formula; symmetry; case; theory; remark; result; experiment
MgNiO2; R-3m; -; r2SCAN+U; -; computed direct band gap 4.17 eV; -
Tm8C3S6; P-31m; -; DFT-r2SCAN; -; "rigidity modulus 72 GPa; modulus of elasticity in tension 173 GPa"; -
In16SnSe7S16; Cmm2; -; HSEsol; -; volume 30 Å³ per atom; -
Na2Cu2MgZnTe4; P2_1/m; -; HSE06 with spin-orbit coupling; -; "HSE06 direct–fundamental gap difference including SOC 0.04 eV; HSE06 band gap reduction due to spin-orbit coupling 0.07 eV"; -
Ti2TaNbC4; R-3m; -; DFT-r2SCAN; -; "mass per unit volume 8.12 g cm⁻³; ΔE vs. competing phases 9 meV per atom; E_coh 7.64 eV per atom; density of states at the Fermi level 0.29 per eV per atom"; -
Ca3V2O8; R-3c; -; DFT-r2SCAN; -; bulk elastic modulus 92 GPa; Ca3V2O8 (trigonal whitlockite-related, R3c): bulk modulus 69 GPa (296 K, high-pressure synchrotron powder XRD)
Na5WSbSe8; Fdd2; -; r2SCAN+rVV10; -; net spin moment 0.0 μ_B/atom; -
Li2Mg2Hg3Al2S9; P1; -; r2SCAN+rVV10; -; "rigidity modulus 19 GPa; modulus of elasticity in tension 52 GPa"; -
NaSr4SiS4; P-42m; -; DFT-r2SCAN; -; volume 27 Å³ per atom; -
Be4PaN4; I4_1/amd; -; DFT-r2SCAN; the magnetic order is undecided; "maximum magnetic moment on an individual atom 0.81 Bohr magnetons; volume magnetization μ_0M 0.14 T; energy by which FM order is favored over the best competing order 2 meV per magnetic atom"; -
GeSe2; P-3m1; -; DFT-HSE06; -; computed energy band gap 0.3 eV; GeSe2 (amorphous): optical gap 2.2 eV (optical absorption)
Ba3Ti2O6Br; P4/nmm; -; r2SCAN+rVV10; -; "mass per unit volume 5.83 g cm⁻³; ΔE vs. competing phases 28 meV per atom; E_coh 6.15 eV per atom; density of states at the Fermi level 0.19 per eV per atom"; -
NaY7C4; P-6m2; -; DFT-r2SCAN; the magnetic order is undecided; net spin moment 0.0 μ_B/atom; -
AlTaN2; P63/mmc; (10-11) surface; DFT-r2SCAN; -; γ_surf 2.7 J m-2; -
RhPt2; P-3m1; (01-11) surface; r2SCAN+rVV10; -; workfunction 5.5 eV; -
CrHf2N4; P6_3/mmc; -; DFT-r2SCAN; -; bulk elastic modulus 211 GPa; -